{"formula": "CH2ClI", "sg": "Pna21", "case": "+1% biaxial strain in the (001) plane", "experimental value": "unstrained CH2ClI (Pna21): volume = 20.71 Å³/atom (180 K, diffraction)", "xc": "PET-OMat-S+D3(BJ) (machine-learned potential)", "V/N [Å³/atom]": 20}
{"formula": "Ge₂SiN₄", "sg": "I-42d", "case": "+2% axial strain along [001] at fixed cross-section", "xc": "evGW0@PBEsol", "energy at which optical absorption first reaches 10 per micrometre [eV]": 5.818, "589 nm reflectivity [%]": 13.12, "real part of the complex refractive index at 589 nm": 2.136, "imaginary part of the refractive index at 589 nm": 0.000, "real part of the complex refractive index at 193 nm": 2.632, "imaginary part of the refractive index at 193 nm": 0.241}
{"formula": "ramsdellite TiO₂", "sg": "Pnma", "case": "ε_[001] = -2.4%, uniaxial", "experimental value": "unstrained TiO2 (anatase, I41/amd): smallest direct gap = 3.5 eV", "xc": "HSE06", "computed smallest direct gap [eV]": 4.277, "elastic strain energy [meV/atom]": 1.611, "uniaxial stress σ (positive in tension) [GPa]": -1.950}
{"formula": "LaAgAuGa₂", "sg": "P4/nmm", "xc": "rVV10+U", "V/N [Å³/atom]": 22}
{"formula": "C₆H₅NO₃", "sg": "P2₁/m", "xc": "r²SCAN+D3(BJ)-ATM", "hole eff. mass (directional harmonic avg.) [m_0]": 2.743}
{"formula": "Mn₆Fe₃Co₂Ni", "sg": "Cc", "xc": "MACE-MPA-0 (machine-learned potential)", "ΔEf [eV per atom]": 0.0}
{"formula": "K₂Li₂CuPdS₄", "sg": "Cm", "xc": "MACE-MPA-0 (machine-learned potential)", "ΔEf [eV per atom]": -0.8}
{"formula": "BaFeSbO₆", "sg": "P312", "xc": "HSE06", "net magnetic moment μ [μB per atom]": 0.3}
{"formula": "Sr₂Mg₂SiGe", "sg": "Pmc2₁", "case": "at the lattice parameters of Ba₂Mg₂SiGe", "xc": "HSE06", "computed smallest direct gap [eV]": 0.426, "median energy of optical excitations [eV]": 2.377}
{"formula": "Hf₄Ni₃Au", "sg": "Pm", "xc": "r²SCAN", "ΔEf [eV per atom]": -0.5}
{"formula": "NbNi₃", "sg": "P6₃/mmc", "xc": "r²SCAN", "cell length a [angstrom]": 5.092, "c [angstrom]": 4.290, "volumetric mass density [g/cc]": 9.274, "avg. NN distance rNN [angstrom]": 2.499}
{"formula": "In₇Te", "sg": "Fm-3m", "case": "ε_[110] = +0.75%, uniaxial", "xc": "PBEsol", "remark": "doubtful: the k-mesh, or the interpolation on it, may be too coarse", "V/N [Å³/atom]": 27}
{"formula": "SrV₁₀O₁₅", "sg": "Cmce", "case": "ε_[010] = +2%, uniaxial", "xc": "r²SCAN", "remark": "doubtful", "net magnetic moment μ [μB per atom]": 0.2}
{"formula": "WAs₂", "sg": "Cmc2₁", "case": "ε_[001] = -1%, uniaxial", "xc": "PBEsol", "V/N [Å³/atom]": 17}
{"formula": "MoP₂", "sg": "Cmc2₁", "xc": "HSE06", "V/N [Å³/atom]": 14}
{"formula": "V₂MoTe₆", "sg": "C2/m", "case": "ε_[100] = +1.5%, uniaxial", "xc": "r²SCAN+D3(BJ)", "V/N [Å³/atom]": 25}